First-principles data

| compound | space group | system | functional | remark | theoretical smallest direct gap [eV] | lab value |
|---|---|---|---|---|---|---|
| SnGeN2 | Ima2 | (010) surface, 3.8 Å film | HSE06@PBE | - | 2.008 | - |
| ZrTiN2I2 | Pmm2 | sheet, 2 layers | PBE+D3(BJ) | - | 0.340 | - |
| (11-20) MgGeN<sub>2</sub> surface | P3m1, no. 156 | film thickness 4.8 Å | RPBE | - | 0.910 | MgGeN2 (Pna21): band gap 4.28 eV (film, optical transmittance) |
| (11-20) Cs<sub>2</sub>TiCl<sub>3</sub>Br<sub>3</sub> surface | R3m, no. 160 | film thickness 14.8 Å | PBE | - | 1.736 | - |
| (10-10) InN surface | - | film thickness 15.3 Å | r²SCAN+D3(BJ)-ATM | - | 0.284 | bulk InN (P63mc): band gap 0.7 eV (photoluminescence) |
| (010) Mg<sub>2</sub>Bi surface | Amm2, no. 38 | film thickness 3.5 Å | r2SCAN | doubtful: the gap is so narrow that the bands may be crossed or inverted | 0.189 | - |
| (11-20) Ga<sub>3</sub>AsSb<sub>2</sub> surface | P3m1, no. 156 | film thickness 6.3 Å | PBEsol | doubtful: the gap is so narrow that the bands may be crossed or inverted | 0.384 | - |
| (010) ordered Zr<sub>0.5</sub>Ti<sub>0.5</sub>O<sub>2</sub> surface | P2<sub>1</sub>2<sub>1</sub>2, no. 18 | film thickness 10.3 Å | revPBE | - | 2.855 | bulk Zr0.5Ti0.5O2 (alloy, Pbcn): band gap 3.65 eV (diffuse reflectance at room temperature) |
| (11-20) ordered CdS<sub>0.5</sub>Se<sub>0.5</sub> surface | P3m1, no. 156 | film thickness 6.4 Å | HSE06 | - | 2.770 | - |
| (11-20) ordered In<sub>0.2</sub>Ga<sub>0.4</sub>Al<sub>0.4</sub>As surface | R3m, no. 160 | film thickness 8.2 Å | HSE06+D3(BJ) | - | 1.951 | - |
| zinc-blende SiGe | F-43m | (110) surface, 9.9 Å film, hydrogen-capped | HSEsol | - | 1.679 | - |
| Cd3SSeTe | Imm2 | (010) surface, 8.8 Å film | PBE+D3 | - | 1.333 | - |
| (010) Mg<sub>2</sub>SnO<sub>4</sub> surface | Pbam, no. 55 | film thickness 9.8 Å | PBEsol | - | 3.144 | - |
| As2S3 | P21/c | - | HSE06 | - | 2.603 | As2S3 (phase not stated): smallest direct gap 2.8 eV (single crystal, absorption) |
| (0001) In<sub>2</sub>S<sub>3</sub> surface | R-3c, no. 167 | film thickness 8.8 Å | PBE+D3(BJ) | - | 1.892 | bulk In2S3 (β, I41/amd): smallest direct gap 2.0 eV (300 K, optical) |
| In<sub>6</sub>Se<sub>5</sub>S | Cm, no. 8 | two-dimensional (2D) nanosheet, 1-layer-thick film | vdW-DF-cx | - | 1.771 | - |
| Al2Ge2O7 | C2/c | (001) surface, 13.7 Å film | PBE0@PBE | - | 6.085 | - |
| (100) BaBiO<sub>2</sub>Br surface | I4mm, no. 107 | film thickness 8.1 Å | PBEsol | - | 2.078 | - |
| (11-20) ordered Na<sub>0.5</sub>Li<sub>0.5</sub>AlS<sub>2</sub> surface | P3m1, no. 156 | film thickness 9.6 Å | HSE06@PBE | - | 3.400 | - |
| SrFCl | P63/mmc | (11-20) surface, 6.2 Å film | PBE+D3 | - | 5.175 | - |
| (111) CaCl<sub>2</sub> surface | Fm-3m, no. 225 | film thickness 11.5 Å | PBE | - | 5.121 | bulk CaCl2 (Pnnm): band gap 10.5 eV (single crystal, XPS and quantum yield) |
| 2H-WS2 | P63/mmc | sheet, 3 layers | LDA | - | 1.955 | bulk WS2 (P63/mmc): smallest direct gap 2.0 eV (300 K, A exciton transition energy, exciton binding not added) |
| β-NaFeO2-type ZnGeN<sub>2</sub> | - | - | PBE | - | 1.644 | band gap 3.3 eV (orthorhombic) |
| Cu4OS | P-43m | (110) surface, 9.6 Å film | LAK | - | 0.316 | - |
| α-GeS | - | two-dimensional (2D) nanosheet, 1-layer-thick film | HSE06@PBE | - | 2.497 | bulk GeS (Pnma): smallest direct gap 1.6 eV (single crystal, room-temperature absorption) |
| α-Ga2O3 | R-3c | (0001) surface, 9.0 Å film | HSE06@PBE | - | 4.713 | bulk Ga2O3 (corundum, R-3c): smallest direct gap 5.32 eV |
| 3R-MoSSe | R3m, no. 160 | - | HSE06@PBE | - | 2.295 | - |
| (010) ordered In<sub>0.5</sub>Ga<sub>0.5</sub>N surface | Cm, no. 8 | film thickness 15.1 Å | HSE06@PBE | - | 1.783 | In0.5Ga0.5N (alloy, wurtzite, P63mc): band gap 1.75 eV (film, 295 K, optical absorption) |
| 3R-MoS2 | R3m | sheet, 1 layer | HSE06@PBE | - | 2.204 | - |
| (110) CuSi<sub>2</sub>N<sub>3</sub> surface | Cmc2<sub>1</sub>, no. 36 | film thickness 9.5 Å | HSE06 | - | 3.505 | - |
| ZrSSe | P3m1, no. 156 | two-dimensional (2D) nanosheet, 1-layer-thick film | LDA | - | 1.190 | - |
| rock-salt PbSe | Fm-3m | - | HSE06 | - | 0.892 | smallest direct gap 0.29 eV (rocksalt, 300 K) |